Calculations on MnFe9CoPt (space group P4mm) with r²SCAN yield a N(E) within ~0.4 eV of E_F of 0.591 states/eV per atom, an electron spin polarization in an energy window around E_F of -54.44 % and a highest spin moment of any atom of 3.338 μ_B.
With HSE06+D3, we obtain for S (space group C2/c) (+4.5% shear strain between [010] and [001]) an average electron effective mass of 0.53 m_0.
Calculations on La₇O₅F₁₁ (space group C2) with HSE yield a calculated minimum vertical band gap of 6.843 eV.
Calculations on Pb₂Ti₂O₅ (space group P4/mmm) with HSE yield a N(E) within ~0.2 eV of E_F of 0.186 states/eV per atom.
Calculations on LaRu₃Ni₂ (space group P6/mmm) with r²SCAN yield a bulk modulus B_0 of 189 GPa.
Calculations on VPt₃Se₆Te₂ (space group P3m1) (+2% uniaxial strain along [11-20]) with r²SCAN yield an electron spin polarization in an energy window around E_F of 44.39 % and a highest spin moment of any atom of 1.830 μ_B.
Calculations on Ru4FeGa5 (space group P4/mmm) with GGA-PBEsol (remark: doubtful) yield a net magnetic moment μ of 0.1 μB/atom.
Calculations on Nb₃InO₉ (space group P6mm) with PET-OMat-S (machine-learned potential) (remark: without LO-TO splitting) yield an ω_max(Γ) of 813 cm⁻¹.
With LDA, we obtain for 1T-TiSe₂ (+0.75% uniaxial strain along [11-20]) an average volume per atom of 20 Å³ per atom. Experimentally, unstrained TiSe2 (P-3m1) has a volume of 21.80 Å³/atom (diffraction).
Calculations on TiMoSeTe₃ (space group P6̄m2) (on the lattice of NbMoSeTe3) with r2SCAN+rVV10 yield a mean NN distance of 2.698 Å and a mean bond length between the Ti site and its 6 nearest neighbours of 2.670 Å.
Calculations on C₆H₄F₄Br₂As₂ (space group P1̄) with r2SCAN+D3(BJ)-ATM yield a heat of formation of -0.4 eV atom⁻¹.
With PBEsol+SOC, we obtain for Ca₂RhZnO₆ (space group C2/m) (at 10 GPa) a N(E) within ~0.2 eV of E_F of 0.454 states/eV per atom, a highest spin moment of any atom of 1.111 μ_B and a highest atom-resolved orbital moment m_L in absolute value of 0.007 μ_B.
With TASK, we obtain for NaRuO₃ (space group P2₁/m) a calculated E_gap of 0.0 eV.
Calculations on LaNiBi2 (space group P4/nmm) (on the lattice of LaNiSb2) with HSE yield a calculated E_gap of 0.0 eV.
With GGA-PBEsol, we obtain for CrFePt₆ (space group P4/mmm) a heat of formation of -0.2 eV atom⁻¹.
With HSE, we obtain for PbCd3Te4 (space group R3m) a calculated E_gap of 1.6 eV.
Calculations on KYCl₂Br₂ (space group R3m) with r²SCAN (remark: doubtful) yield an average electron effective mass of 2.78 m_0.
Calculations on ordered Ga₀.₆Al₀.₄P₀.₄Sb₀.₆ (space group I4̄m2) with BLYP yield a calculated E_gap of 0.3 eV.
Calculations on CSe₂ (space group P4₂/mnm) with HSE06+D3 yield a calculated E_gap of 3.3 eV.
Calculations on SiH₄ (space group C2/c) (at 6 GPa) with rev-vdW-DF2 (remark: doubtful: two programs disagree under rev-vdW-DF2) yield an average volume per atom of 8 Å³ per atom.
Calculations on K3TeO3F3 (space group R3) (-1.5% biaxial strain in the (0001) plane) with HSE yield a calculated minimum vertical band gap of 4.782 eV, an elastic strain energy of 1.930 meV/atom and a mean in-plane stress σ_∥ (positive = tensile) of -1.042 GPa.
Calculations on LuNiPd₃In (space group R3m) with PET-OMat-S (machine-learned potential) (remark: without LO-TO splitting) yield an ω_max(Γ) of 288 cm⁻¹.
Calculations on Pt₅Ti₂Al₇ (space group Cmmm) with PET-OMat-S (machine-learned potential) yield an average volume per atom of 15 Å³ per atom.
Calculations on As₄Te₂S (space group R3̄m) with rVV10 (remark: without LO-TO splitting) yield an ω_max(Γ) of 243 cm⁻¹.
Calculations on InGa₅Te₃Se₃ (space group Cm) (-0.5% biaxial strain in the (001) plane) with r2SCAN+D3(BJ) yield a directionally averaged hole effective mass (harmonic mean) of 0.409 m_0, an elastic strain energy of 0.376 meV/atom and a mean in-plane stress σ_∥ (positive = tensile) of -0.329 GPa.
Calculations on MnPd3Ni4 (space group I4/mmm) with r²SCAN yield an average volume per atom of 13 Å³ per atom.
With HSE, we obtain for In₅AlP₂As₄ (space group P4mm) (+2% uniaxial strain along [110], other dimensions held) a calculated E_gap of 0.0 eV.
Calculations on famatinite Cu₃SbS₄ (+1% uniaxial strain along [001]) with PET-OMAD-S (machine-learned potential) yield an average volume per atom of 19 Å³ per atom. In experiments on unstrained Cu3SbS4 (I-42m), the volume is 19.55 Å³/atom (diffraction).
With HSE06+BSE, we obtain for Lu₂NbVO₈ (space group C2) a reflectivity R(λ = 589 nm) of 15.87 % and a n at 589 nm of 2.324.
Calculations on C₆H₃F₃ (space group C2/c) (at 6 GPa) with mBEEF yield an average electron effective mass of 3.31 m_0.
Calculations on tetragonal CHN with rev-vdW-DF2 (remark: doubtful) yield a directionally averaged hole effective mass (harmonic mean) of 2.788 m_0.
With GGA-PBEsol, we obtain for Sr₄NbSb₃O₁₄ (space group Cm) (-2% biaxial strain in the (001) plane) a lattice parameter a of 26.90 Å, a lattice parameter b of 3.876 Å, a lattice parameter c of 5.760 Å, a ρ_calc of 5.710 g/cm³, a mean NN distance of 2.031 Å and a shortest O–neighbor distance in the first coordination shell of 1.882 Å.